We ran r2SCANh on LiTlS2 (Pna21) and found that its calculated direct band gap is 2.23 eV, its calculated Eg^SOC is 2.22 eV, its volumetric mass density is 4.83 g cm⁻³ and its ΔE vs. competing phases is -32 meV per atom. We ran r2SCAN on KFeIO6 (P312) and found that its calculated band gap Eg is 0.89 eV. When KPdCl3 (Cmcm) is calculated with r2SCAN, the volumetric mass density is 3.57 g cm⁻³, the ΔE vs. competing phases is 60 meV per atom and the cohesive energy per atom is 3.05 eV per atom. We ran PBE on LuScBr3Cl3 (R3) and found that its net spin moment is 0.00 μ_B/atom. When CsCrCl3 (C222_1) is calculated with r2SCAN+rVV10, the formation energy per atom is -1.89 eV per atom. We ran r2SCAN+rVV10 on PtICl (R-3m) and found that its atomic volume is 28.5 Å^3/atom. When CsFeSiO4 (F-43m) is calculated with r2SCAN+U, the volumetric mass density is 3.60 g cm⁻³. We ran r2SCAN on Th3O5F2 (R-3m) and found that its net spin moment is 0.00 μ_B/atom. We ran r2SCAN on YMnB4 (Cmmm) and found that its maximum magnetic moment on an individual atom is 2.28 Bohr magnetons, its saturation magnetisation μ_0M_s is 0.00 T, its abs(P(EF)) is 0.0 % and its ferromagnetic stabilization energy relative to the lowest competing magnetic order is -23 meV per magnetic atom. When MnRhIr (P4/mmm) is calculated with r2SCAN, the volumetric mass density is 14.17 g cm⁻³, the cohesive energy per atom is 5.56 eV per atom and the DOS(EF) is 0.906 per eV per atom. When P (P6_3/mmc) is calculated with optB86b-vdW, the calculated band gap Eg is 0.00 eV. In the lab, P (black phosphorus (orthorhombic), Cmce) shows a band gap of 0.33 eV (4.4 K, scanning tunneling spectroscopy). When FeAlO2 (R-3m) is calculated with r2SCAN+U, the calculated band gap Eg is 0.00 eV.